Calculated properties

ZnZrPbO5 (P-1, #2); DFT-PBEsol; theoretical Eg^dir: 1.199 eV
BaSrMgWO6 (F-43m, #216); DD-r2SCANH; theoretical Eg^dir: 5.121 eV
chalcopyrite-type CuPN2, -3.6% uniaxial deformation along [001], cell otherwise fixed; hybrid DFT (HSE06); theoretical Eg^dir: 3.618 eV
LiLaSTe (P3m1, #156); HISS; theoretical Eg^dir: 3.875 eV; hole effective mass mh* harmonically averaged over directions: 0.502 m0; G_VRH: 17.02 GPa; Young's modulus E in the Hill approximation: 44.36 GPa; elastic stiffness constant C11: 79.06 GPa; elastic stiffness constant C12: 27.64 GPa
Sr2PtSe (R-3m, #166); GW (G0W0 from r2SCAN); theoretical Eg^dir: 2.027 eV
Al4HfTiO10 (Amm2); DFT (LDA); theoretical Eg^dir: 3.352 eV
BeCd3S2Se2 (R3m, #160), fixed BeZn3S2Se2 cell; DD-r2SCANH; theoretical Eg^dir: 2.955 eV
Mg6TiO8 (Fm-3m, #225), +1.5% uniaxial deformation along [001], cell otherwise fixed; DFT (r2SCAN); theoretical Eg^dir: 4.168 eV
Ag3AuS2 (R-3m, #166); hybrid DFT (HSE06); theoretical Eg^dir: 2.686 eV
Cs2NaRhI4Br2 (C2/m, #12), fixed Rb2NaRhI4Br2 cell; hybrid DFT (HSE06); theoretical Eg^dir: 2.489 eV
YScGe2O7 (C2), -2.4% biaxial strain in the (001) plane; DFT (LDA); theoretical Eg^dir: 4.222 eV
K5H4Br (Immm, #71), fixed K5H4Cl cell; DFT (r2SCAN); theoretical Eg^dir: 4.102 eV
CdZn7Se2Te6 (Pmm2), +1.6% biaxial strain in the (010) plane; HSEsol; theoretical Eg^dir: 1.613 eV
NaCuC2 (P4/mmm, #123), uniaxial strain ∥ [100]: -1%; DFT (LDA); theoretical Eg^dir: 1.064 eV
wurtzite ZnTe (P63mc), +3% uniaxial strain along [0001]; DD-RSH-CAM; theoretical Eg^dir: 2.228 eV; vs measured: ZnTe (P63mc): band gap = 2.3 eV (nanostructure, micro-photoluminescence of single nanowires at room temperature)
RbIrS2 (R-3m), on the lattice of CsIrS2; vdW-DF-cx; theoretical Eg^dir: 1.311 eV